A (110) slab of cubic TiSrO3 (#221) was studied in r2SCAN+rVV10, where its electron affinity χ from a semilocal functional equals 4.17 eV and its ionization energy (IE) calculated with a semilocal XC functional equals 6.44 eV. Experiment gives TiSrO3 (Pm-3m) an electron affinity of 3.9 eV. Experiment gives TiSrO3 (cubic perovskite, Pm-3m) an ionisation energy of 7.5 eV ((001) face, photoelectron spectroscopy). Within r2SCAN+rVV10, a (110) slab of cubic double perovskite WMgBa2O6 (remark: about 1.9 eV less on a face of like energy) is found to have an electron affinity χ from a semilocal functional of 2.97 eV and an ionization energy (IE) calculated with a semilocal XC functional of 6.30 eV. The (100) surface of GeSeS (P21/c) was studied in r2SCAN+rVV10, where its electron affinity χ from a semilocal functional equals 4.21 eV and its ionization energy (IE) calculated with a semilocal XC functional equals 6.07 eV. A (100) slab of InSrBaSbO6 (#216) was studied in r2SCAN+rVV10 (remark: from the mean of two faces 1.2 eV apart; the crystal distorts in a learned potential), where its electron affinity χ from a semilocal functional equals 3.14 eV and its ionization energy (IE) calculated with a semilocal XC functional equals 5.17 eV.